Simulation summary

Formula	Space group	Functional	Mean atomic volume [A^3/atom]	observed
orthorhombic RbAuO2	Pmn21	r2SCANh	17	RbAuO2 (Cmcm): volume = 20.89 Å³/atom (diffraction)